[PBE] SbIn2P3 in P-6m2: crystallographic density D_x = 5.582 g/cm^3, average nearest-neighbor distance = 2.794 Å, cell parameter a = 3.852 Å, cell length c = 10.29 Å, avg. NN distance at the P site (6 neighbors) = 2.808 Å
[PBEsol] SiSn in R3m: cell parameter a = 4.235 Å, cell length c = 93.57 Å, crystallographic density D_x = 4.527 g/cm^3, average nearest-neighbor distance = 2.593 Å, shortest Sn nearest-neighbor distance = 2.591 Å
[PET-OMAD-S (machine-learned potential)] La2WO6 in Ccce (remark: without LO-TO splitting): highest Γ-point phonon frequency = 896 cm⁻¹
[r2SCAN] Li2CuO2 in Immm: net magnetization = 0.20 Bohr magnetons per atom [observed: saturation moment per atom 0.198 μB (single crystal, in a saturating field, 1.45 K, pulsed-field magnetization to 60 T)]
[PBE] C15 YRh2: DOS within ~0.2 eV of E_F = 0.557 states/eV per atom
[PBE] NbWO4 in Cmmm: longest center-to-vertex distance in the W coordination polyhedron = 2.049 Å
[r2SCAN] ordered Mg0.5Zn0.5O in Cmmm, (001) biaxial strain, ε = -0.8%: lowest optical phonon frequency at Γ (imaginary shown as negative) = 64.41 cm⁻¹
[LAK] Zr2NTe in Pmm2: DOS within ~0.2 eV of E_F = 0.526 states/eV per atom